Calculated properties

Ga7As6Sb (space group I-4m2) by r2SCAN meta-GGA => cell volume per atom 23.6 Å³/atom
La2NiGa (space group P4/mmm) by r2SCAN meta-GGA => cell volume per atom 24.4 Å³/atom
PbSO (space group P2_12_12) by r2SCAN meta-GGA => cell volume per atom 21.5 Å³/atom
Cs2P2S5O (space group Imm2) by PBEsol+D3(BJ) => cell volume per atom 26.4 Å³/atom
MgGeN2 (space group R3m), uniaxially strained by -0.5% along [0001] by GGA-PBEsol => cell volume per atom 11.9 Å³/atom
HfPtNiIn (space group F-43m) by GGA-PBEsol => cell volume per atom 16.3 Å³/atom
ordered Mg0.5Hg0.5S0.25Se0.75 (space group P3m1), -2% isotropic strain within the (10-10) plane by HSE06 hybrid DFT => cell volume per atom 26.5 Å³/atom
LaInF6 (space group Fm-3m), +2% isotropic strain within the (001) plane by r²SCAN+D4 => cell volume per atom 22.1 Å³/atom
Au10ZnAg (space group C2/m) by HSE03 => cell volume per atom 17.4 Å³/atom
Ag2CdI4 (space group I-42m) by B3LYP+SOC => cell volume per atom 43.5 Å³/atom
Nb2Tl (space group I4/mmm) by GGA-PBEsol => cell volume per atom 19.1 Å³/atom
kesterite Cu2ZnSnS4, -1.2% isotropic strain within the (001) plane by PET-OMat-S (machine-learned potential) => cell volume per atom 20.2 Å³/atom [experiment: unstrained Cu2ZnSnS4 (I-4): volume = 20.02 Å³/atom (293 K, diffraction)]
Pb6CdSTe6 (space group R3m) by MACE-MPA-0 (machine-learned potential) => cell volume per atom 33.2 Å³/atom
Nb4N5 (space group I4/m), uniaxially strained by +0.75% along [100] by HSEsol => cell volume per atom 10.9 Å³/atom [experiment: unstrained Nb4N5 (I4/m): volume = 11.28 Å³/atom (diffraction)]
SnGeSiO6 (space group P312), -1.5% biaxial strain in the (0001) plane by HSE06 hybrid DFT => cell volume per atom 9.4 Å³/atom
YPt2Si2 (space group I4/mmm) by PET-OMat-S (machine-learned potential) => cell volume per atom 17.3 Å³/atom
MgZr3N (space group Pmmm) by GAM => cell volume per atom 19.2 Å³/atom
Ge9C (space group R3m) by GFN1-xTB (tight binding) => cell volume per atom 22.0 Å³/atom
CaIr2SiGe (space group I4mm) by LAK => cell volume per atom 17.6 Å³/atom
K2CdHgSb2 (space group P-6m2) by mBEEF => cell volume per atom 35.1 Å³/atom
B2 CoFe (space group Pm-3m), -1% isotropic strain within the (111) plane by r2SCAN meta-GGA => cell volume per atom 11.3 Å³/atom [experiment: unstrained CoFe (Pm-3m): volume = 11.66 Å³/atom (diffraction)]
MgGa4As4Se (space group R3m) by PET-OMAD-S+D3(BJ) (machine-learned potential) => cell volume per atom 22.7 Å³/atom
ordered Y2Se2.5S0.5 (space group P-1) by GGA-PBEsol => cell volume per atom 27.1 Å³/atom
Cd3In2GaP3Se3 (space group Cm), -0.8% biaxial strain in the (010) plane by r2SCAN meta-GGA => cell volume per atom 25.8 Å³/atom